First-principles data

| Crystal | Space group | Case | Method | Remark | Ionization potential [eV] | experiment |
|---|---|---|---|---|---|---|
| WSSe | - | V_W⁰ in a sheet, 36-atom supercell | PBE | doubtful | 5.56 | - |
| Nowotny–Juza CdLiAs(1 1 0) surface | - | 8.9 Å thick film | PBE | - | 4.22 | - |
| ordered Mg0.5Cd0.5Te(11-20) surface | #160 | 11.4 Å thick film | PBEsol+D3(BJ) | - | 5.52 | - |
| In3PAs2(1 0 0) surface | #44 | 8.5 Å thick film | PBE | - | 4.99 | - |
| GeSiO4 | Cmmm | (100) surface, 6.1 Å film | PBE | - | 8.16 | - |
| InGaSSe | R3m | sheet, 3 layers | PBEsol+D3(BJ) | doubtful | 5.41 | - |
| Al4GaP4As(0 1 0) surface | #8 | 5.9 Å thick film | PBE | - | 5.51 | - |
| gamma-TeO2 | P212121 | (001) surface, 17.6 Å film | r2SCAN+D3(BJ) | - | 7.23 | - |
| MnCaO3(1 0 0) surface | #62 | 5.3 Å thick film | LAK | not the ground state | 5.93 | - |
| ordered Ga0.75Al0.25As(11-20) surface | #156 | 10.0 Å thick film | r2SCAN | - | 5.44 | - |
| Zn2MgS3(11-20) surface | #156 | 7.7 Å thick film | PW91 | - | 6.18 | - |
| SnO2(0001) surface | #152 | 10.4 Å thick film | PBE+D3(BJ) | - | 7.21 | SnO2 (rutile, P42/mnm): ionisation energy 8.5 eV |